formula  symmetry  system  theory  remark  result  measured
CdHg4Se4Te  Imm2  Sb_Hg defect (site 4 of 4), site fraction 1/12  PBE  -  ΔE_sub 1.06 eV  -
Mo2CuAl5  P4/mmm  -  PBEsol  -  electronic density of states near the Fermi level (within about 0.4 eV) 0.196 states/eV per atom  -
Fe3NiB2  Fmm2  (110)-oriented surface, 3.5 Å thick  LDA  -  total magnetic moment per atom 0.99 μB per atom  -
hcp nickel  -  (0001)-oriented surface, 10.0 Å thick  MEAM (force field)  -  surface energy γ 1.55 J m-2  Ni (Fm-3m): mean surface energy 2.28 J/m²
AgAl5S8  F-43m  neutral Vac_S defect (next to 4 Al), 28-atom supercell, referenced to the pure elements  PET-OMat-S (machine-learned potential)  -  formation energy E_f 3.39 eV  -
alpha-quartz germanium dioxide  -  (0001)-oriented surface, 17.1 Å thick  r2SCAN+SOC  -  calculated band gap Eg 3.85 eV  bulk GeO2 (hexagonal, quartz type, P3121): band gap 6.6 eV
osmium diselenide (OsSe2)  -  slab model of the (001) surface, thickness ~9 Å, S replacing the outermost Se atoms  PBE  -  ionization potential (IP) 4.92 eV  -
Al4Sb2AsP  P-42m  -  LDA  doubtful: it includes the strain energy of another functional's geometry  E_mix (ref. Al4As3P and Al4Sb3P, both P-43m) 19.31 meV/atom  -
Ti2TaMo3  Cmmm  (010)-oriented surface, 6.9 Å thick  WC  -  work function Φ 4.38 eV  -
Sn5Si7  P1  neutral Cu interstitial, 24-atom cell, Sn-rich  revPBE  doubtful: it includes the strain energy of another functional's geometry  formation energy E_f 1.20 eV  -
Li2TaNbO6  R3  -  LDA  doubtful: it includes the strain energy of another functional's geometry  E_mix (ref. LiNbO3 and LiTaO3, both R3c) 1.463 meV/atom  -
HfTiSi2  P2_1/m  (010)-oriented surface, 5.6 Å thick  PBEsol  doubtful: it includes the strain energy of another functional's geometry  surface energy γ 2.08 J m-2  -
SnSiGeC  Imm2  -  r2SCAN  -  cell volume per atom 17.9 Å3/atom  -
CoCuAl2  P4/mmm  (110)-oriented surface, 6.1 Å thick  r2SCAN  doubtful: it includes the strain energy of another functional's geometry  surface energy γ 1.77 J m-2  -
Pt2GeSi  Pmn21  (100) surface, 3.6 Å film  PET-OMat-S (machine-learned potential)  -  surface energy γ 0.83 J m-2  -
ZnCd2Ga2GeO8  Cm  -  SevenNet-0 (machine-learned potential)  -  Γ-point frequency of the computational cell's topmost phonon branch 641.2 cm^-1  -
rocksalt sodium bromide  Fm-3m  (110)-oriented surface, 4.2 Å thick  LDA  -  CBM depth below vacuum 2.53 eV  NaBr (Fm-3m): electron affinity 0.4 eV (experimental parameter quoted from the review by Poole et al.)
CoAl2  P-3m1  -  r2SCAN+rVV10  -  electronic density of states near the Fermi level (within about 0.4 eV) 0.482 states/eV per atom; spin polarization ratio near the Fermi energy -28.18 %; highest spin magnetic moment among all atomic sites 1.026 μ_B  -
HfNi2Sb  P6_3/mmc  (10-10)-oriented surface, 10.8 Å thick  r2SCAN  -  electronic density of states near the Fermi level (within about 0.2 eV) 0.645 states/eV per atom  -
In2GaAlAs4  Pmm2  -  LDA  -  cell volume per atom 24.8 Å3/atom  -
BiSb3SeTe5  Cm  -  PBEsol  -  shortest interatomic distance 2.804 Å  -
Hg2SSe  P3m1  (11-20)-oriented surface, 4.3 Å thick  PBE+D3(BJ)  doubtful: it includes the strain energy of another functional's geometry  surface energy γ 0.27 J m-2  -
EuSrO2  P4/mmm  (110) surface, 5.1 Å film  PET-OMat-S (machine-learned potential)  -  surface energy γ 0.32 J m-2  -
stishovite (silica)  -  (110)-oriented surface, 15.0 Å thick  SevenNet-0 (machine-learned potential)  -  surface energy γ 1.17 J m-2  SiO2 (phase not stated): mean surface energy 0.287 J/m²
beta-thorium tetrachloride  -  (110)-oriented surface, 17.9 Å thick  r2SCAN+D3(BJ)-ATM  -  ionization potential (IP) 8.53 eV  -
CdZnS2  P3m1  -  HSEsol  -  calculated maximum gap around the Fermi energy 2.426 eV; calculated E_gap (HOMO-LUMO) 2.426 eV  -
Ge5Si9  R3m  As substituting for Ge (site 1 of 5), 1 in 15  r2SCAN  doubtful: it includes the strain energy of another functional's geometry  ΔE_sub 0.71 eV  -
CaPd2As2  I4/mmm  neutral Pd vacancy, 25-atom cell  r2SCAN  -  average outward displacement of the defect's nearest neighbors -0.105 Å; largest displacement magnitude among host-lattice atoms 0.125 Å  -
CsCl-type ruthenium monosilicide  Pm-3m  (110)-oriented surface, 10.3 Å thick  PBEsol  -  mean nearest-neighbour distance 2.474 Å; geometric slab thickness excluding atomic radii 8.301 Å; shortest interatomic distance 2.428 Å  -
wurtzite CdTe  P63mc  (10-10) surface, 12.1 Å film  LDA  -  ionization potential (IP) 5.50 eV  CdTe (F-43m): ionisation energy 5.9 eV (photoemission threshold)
Pt2Se3Te  P-3m1  neutral Vac_Se defect (site 2 of 3), supercell of 36 atoms  PBE+D3(BJ)  -  average outward displacement of the defect's nearest neighbors -0.009 Å; largest displacement magnitude among host-lattice atoms 0.134 Å  -
hafnium titanate (HfTiO4)  -  slab model of the (100) surface, thickness ~8 Å, S replacing the outermost O atoms  PBEsol  -  CBM depth below vacuum 4.47 eV  -